AgLaPb (space group P6_3mc, hexagonal) | AM05 | average volume per atom 26.9 Å^3/atom
CO2 (space group C2/c, monoclinic) | r²SCAN+D3(BJ) | average volume per atom 15.3 Å^3/atom; vs experiment: CO2 (Pa-3): volume 14.82 Å³/atom (150 K, diffraction)
KO8P3 (space group C2/m, monoclinic) | AM05 | average volume per atom 12.7 Å^3/atom
Ag3Co3Mo2 (space group Amm2, orthorhombic), +3% [010] uniaxial strain | PET-OMat-S (machine-learned potential) | average volume per atom 14.9 Å^3/atom